DFT results

## MoRuGe2(100) surface (No. 4), film thickness 9.8 Å
PET-OMat-S (machine-learned potential) results
surface formation energy: 1.85 J m⁻²

## TaNO (No. 12)
DFT-PBE results
length of lattice vector a: 13.17 Å
b-axis lattice constant: 3.891 Å
unit-cell edge length c: 6.759 Å
ρ_calc: 8.490 g/cc
mean NN distance: 1.958 Å
∠(a, c) of the conventional cell: 107.6 °
observed: a = 12.931, b = 3.874, c = 6.698 Å (powder X-ray diffraction, on the paper's own axes)

## LaCuOSe(100) surface (No. 129), film thickness 6.0 Å
DFT-HSE06 results
ionization potential (IP): 3.88 eV

## HfZrTiSe6 (No. 146), freestanding sheet, 1 layer thick
rev-vdW-DF2 results
electron affinity (EA): 5.43 eV

## GeSi2 (I-4m2)
DFT-HSE06 results
calculated band gap: 1.17 eV

## MnCo7 (No. 166), Cu_Co defect (site 1 of 4), 1 out of 28
DFT-r2SCAN results
N(E) within ~0.4 eV of EF: 0.814 states/eV per atom
spin polarization ratio near the Fermi energy: -63.40 %
net spin magnetization integrated over the cell: 63.7 μ_B
largest atomic spin magnetic moment: 3.191 μ_B

## WMoTeSe3 (No. 8), O_i^{×} defect, cell size N_atoms = 24
PBE0@PBE results
calculated widest DOS gap near the Fermi level EF: 1.543 eV
calculated energy gap between occupied and unoccupied states: 1.543 eV

## CoNi3Si8 (No. 221), Ni_Si^{×} defect, relative to the pure elements, supercell of 24 atoms
MS2 results
remark: doubtful: it includes the strain energy of another functional's geometry
E_form: 0.34 eV

## La6In8ICl (No. 87)
MACE-MPA-0 (machine-learned potential) results
volume per atom: 29.4 Å^3/atom

## Mg2SSe (No. 115), P_Se defect, 1 out of 8
DFT-r2SCAN results
net spin magnetization integrated over the cell: 0.998 μ_B
largest atomic spin magnetic moment: 0.300 μ_B

## Zr2CN (No. 123), Sc_Zr defect (next to 2 C and 4 N), 1 out of 16
DFT-PBEsol results
substitution energy E_sub: -0.09 eV

## SnPtS2Se2 (No. 156), Se_Pt^{×} defect, relative to the pure elements, supercell of 24 atoms
PBE+D3(BJ) results
E_form: 1.63 eV